## corundum-type V₂O₃
HSE12s results
remark: doubtful
computed band gap: 2.2 eV
lab value: V2O3 (C2/c): band gap = 0.6 eV (at an unstated temperature)